Within r²SCAN+SOC, a neutral vacancy on the Nb sublattice in Ca<sub>4</sub>HfNb<sub>3</sub>N<sub>8</sub> (R-3m) (simulation box of 32 atoms) is found to have a DOS near E<sub>F</sub> (about ±0.4 eV) of 0.183 states/eV per atom.
Within r²SCAN+SOC, a (110)-oriented Pd<sub>2</sub>Au<sub>3</sub>CuSn<sub>6</sub> surface (C2/m) (t<sub>film</sub> = 12.3 Å) is found to have a theoretical band gap of 0.0 eV.
Within PBEsol, Mn substituting for vanadium in V<sub>2</sub>Ru<sub>3</sub> (I4/mmm) (1/10 substitution) is found to have a substitutional energy of 0.7 eV.
BaSrPt (F-43m) was studied in SevenNet-l3i5+D3(BJ) (machine-learned potential), where its volume equals 35 A^3/atom.
Within PET-OMAD-S (machine-learned potential), CaNb2IrPt (Fmm2) is found to have a bulk modulus of 144 GPa.
Within HSE06, a neutral vacancy on the Ba sublattice in BaLaTe<sub>2</sub> (R3m) (28-site supercell, all Δμ = 0 relative to the elemental phases) (remark: doubtful: it includes the strain energy of another functional's geometry) is found to have a formation enthalpy of 1.5 eV.
Within HISS, a β-Na2ThF6(10-10) slab (15.6 Å film) is found to have a theoretical minimum vertical band gap of 9.627 eV.
Within r²SCAN, Nb substituting for Se in Li<sub>4</sub>SeO<sub>5</sub> (C2/c) (1/4 substitution) is found to have a total magnetization of the cell of 1 μ_B and a maximum site-projected spin moment of 0.118 μ_B.
a (001)-oriented Na<sub>3</sub>LiWO<sub>5</sub> surface (P-1) (t<sub>film</sub> = 14.1 Å) was studied in r²SCAN+D3(BJ), where its electron affinity χ equals 1.0 eV.
a (100)-oriented Ba<sub>2</sub>YO<sub>3</sub>F surface (P4/nmm) (t<sub>film</sub> = 8.7 Å) was studied in TM (remark: doubtful: it includes the strain energy of another functional's geometry), where its surface energy per unit area equals 0.7 J/m^2.
Within r²SCAN, Fe substituting for Co in CoCuO<sub>3</sub> (R-3) (1/8 substitution) is found to have a cell length a of 4.839 Å, a cell length c of 13.32 Å, an average of the 6 shortest interatomic distances from the doping site of 1.859 Å and a volumetric strain based on volume per atom of 0.576 %.
Within mTASK, YSc<sub>2</sub>N<sub>3</sub> (P2<sub>1</sub>/m) (remark: doubtful) is found to have an electron effective mass m* of 0.26 mₑ.
Within HSE06, a (100)-oriented Mg<sub>2</sub>IrSi<sub>2</sub> surface (P4/mbm) (t<sub>film</sub> = 15.5 Å) is found to have a theoretical band gap of 0.0 eV.
Within rVV10, a neutral vacancy on the N sublattice in NiN<sub>2</sub>S<sub>2</sub> (C2/m) (simulation box of 35 atoms) (remark: doubtful: the moment doesn't fit the electron count, so bands are partly filled on this k-mesh) is found to have a total magnetization of the cell of 0.555 μ_B and a maximum site-projected spin moment of 0.069 μ_B.
Within vdW-DF, a neutral O vacancy in Ca6Sn2O (Fm-3m) (36-atom cell, from the pure elements) (remark: doubtful: it includes the strain energy of another functional's geometry) is found to have a formation enthalpy of 7.2 eV.
Within HISS, a (010)-oriented Ni<sub>7</sub>Zn<sub>3</sub> surface (C2/m) (t<sub>film</sub> = 5.4 Å) (remark: doubtful) is found to have a work function of 4.1 eV.
Within SevenNet-0 (machine-learned potential), Zr<sub>13</sub>V<sub>2</sub>Ni<sub>12</sub>Al<sub>3</sub> (P1) (near configuration) is found to have a pair association energy (negative favors association) of 0.521 eV.
Within LDA, a neutral vacancy on the Ta sublattice in TaSn<sub>3</sub>S<sub>2</sub>Se<sub>6</sub> (P3m1) (48-site supercell, all Δμ = 0 relative to the elemental phases) (remark: doubtful: it includes the strain energy of another functional's geometry) is found to have a formation enthalpy of 2.9 eV.
A two-dimensional (2D) nanosheet of SnZnS<sub>2</sub> (Cm) (thickness 1 layer) was studied in HSE06+D3, where its cleaving energy equals 0.3 J/m^2.
Within r²SCAN+SOC, a (001)-oriented Ti<sub>2</sub>Pt<sub>3</sub> surface (Cmcm) (t<sub>film</sub> = 4.6 Å) is found to have a work function of 4.5 eV.
Within PBEsol, a (010)-oriented yttrium orthoaluminate surface (Pmc2<sub>1</sub>) (t<sub>film</sub> = 11.3 Å) is found to have a surface energy per unit area of 1.4 J/m^2.
Within HSE06, a (100)-oriented Pd<sub>4</sub>AuIn surface (C2/m) (t<sub>film</sub> = 16.8 Å) is found to have a work function of 4.4 eV.
Within LDA, monoclinic BaBiO3 (C2/m) is found to have a volume of 16 A^3/atom. In the lab, BaBiO3 (C2/m) shows a volume of 16.42 Å³/atom (diffraction).
Ge substituting for C (next to 3 Nb and 3 Ta) in VNb2TaC4 (R-3m) (1 in 16) was studied in LDA, where its DOS near E<sub>F</sub> (about ±0.4 eV) equals 0.418 states/eV per atom.